First-principles data

In the lab, ZrO2 (monoclinic, P21/c) shows a smallest direct gap of 5.3 eV (electron energy loss spectroscopy). With rSCAN, we obtain for cubic zirconium(IV) oxide in Fm-3m, No. 225 a calculated Eg (direct) of 4.264 eV.

With rev-vdW-DF2, we obtain for TaMoSe4 in P-6m2, No. 187 a DOS within ~0.2 eV of EF of 0.439 states/eV per atom.

With PET-OMat-S (machine-learned potential), we obtain for Ni2VSi in Pmm2 an enthalpy of formation of -0.31 eV per atom.

Calculations on Mn3CuP4O16 in Pm with DFT (r2SCAN) yield a largest atomic spin magnetic moment of 3.770 μ_B.

With DFT (PBEsol), we obtain for Y2Sc2GaN5 in R3m, No. 160 an orientationally averaged effective hole mass (harmonic average) of 0.571 mₑ.

With SevenNet-l3i5 (machine-learned potential), we obtain for Cs2Pb2ClBr5 in Fmm2, No. 42 ((010) in-plane biaxial strain of -1.6%) an average volume per atom of 40.1 Å³/atom.

With EAM (force field), we obtain for Fe9Pt2Co in P4/mmm, No. 123 a lowest q = 0 optical phonon frequency ν_opt (minus sign if imaginary) of 102.1 cm^-1.

Calculations on Ba3SrNb2O9 in P63/mmc, No. 194 (P = 4 GPa) with DFT (PBE) yield an orientationally averaged effective hole mass (harmonic average) of 2.377 mₑ.

With EAM (force field), we obtain for CoCu3 in C2/m, No. 12 an average volume per atom of 11.7 Å³/atom.

Measurements on unstrained Ti2O3 (R-3c) find a volume of 10.53 Å³/atom (diffraction). With GFN1-xTB (tight binding), we obtain for tistarite (dititanium trioxide) (uniaxial [0001] strain of +1%) an average volume per atom of 9.5 Å³/atom.

With PET-OMat-S (machine-learned potential), we obtain for PbZnS2 in R3m, No. 160 an enthalpy of formation of -0.53 eV per atom.

With rVV10, we obtain for molysite (iron trichloride) in R-3, No. 148 a magnetization M of 0.00 μB/atom.